Computed values

Within r²SCAN, SrZn2 [Imma, #74] is found to have an average volume per atom of 23.3 A^3/atom. As measured, it has a volume of 24.28 Å³/atom (diffraction).
lithium nitridoferrate(III) (Li3FeN2) [I-42d, #122] was studied in r2SCAN+rVV10, where its average volume per atom equals 8.9 A^3/atom.
Within PBE, C14 Laves phase KAu2 [P63/mmc] is found to have an average volume per atom of 23.7 A^3/atom. When it is measured, the volume is 22.34 Å³/atom (diffraction).
BeO [Fm-3m] was studied in PBE, where its average volume per atom equals 6.1 A^3/atom. When BeO (P63mc) is measured, the volume is 6.90 Å³/atom (diffraction).
nickel trihydroxide (Ni(OH)3) [P1, #1] was studied in r2SCAN+U+rVV10, where its average volume per atom equals 6.7 A^3/atom.
Within r²SCAN, CaPt(CN)2 [P-3m1, #164] is found to have an average volume per atom of 12.4 A^3/atom.
carborundum (SiC) [Pmn2_1, #31] was studied in r²SCAN, where its average volume per atom equals 11.9 A^3/atom. When SiC (27-layer polytype, R3m) is measured, the volume is 10.34 Å³/atom (diffraction).
Within r²SCAN, Y2Mn3Ni [R-3m, #166] is found to have an average volume per atom of 18.5 A^3/atom.
cubic potassium hexafluoromanganate was studied in r2SCAN+U, where its average volume per atom equals 14.9 A^3/atom.
Within r²SCAN, fcc calcium metal is found to have an average volume per atom of 43.1 A^3/atom. Measurements on Ca (Fm-3m) find a volume of 43.93 Å³/atom (298 K, diffraction).
CaHfF6 [Fm-3m, #225] was studied in r²SCAN, where its average volume per atom equals 19.2 A^3/atom.
Rb7LiC48Cl8 [Pm, #6] was studied in r2SCAN+rVV10, where its average volume per atom equals 14.8 A^3/atom.
LiMo2S4F [R3m, #160] was studied in r2SCAN+rVV10, where its average volume per atom equals 16.1 A^3/atom.
Within r²SCAN, BaCu2Sn2 [P4/nmm, #129] is found to have an average volume per atom of 23.5 A^3/atom.
NiMnO3 [R3c, #161] was studied in r2SCAN+rVV10, where its average volume per atom equals 9.2 A^3/atom.
Ir5Pd2P3 [Cmcm] was studied in r²SCAN, where its average volume per atom equals 14.4 A^3/atom.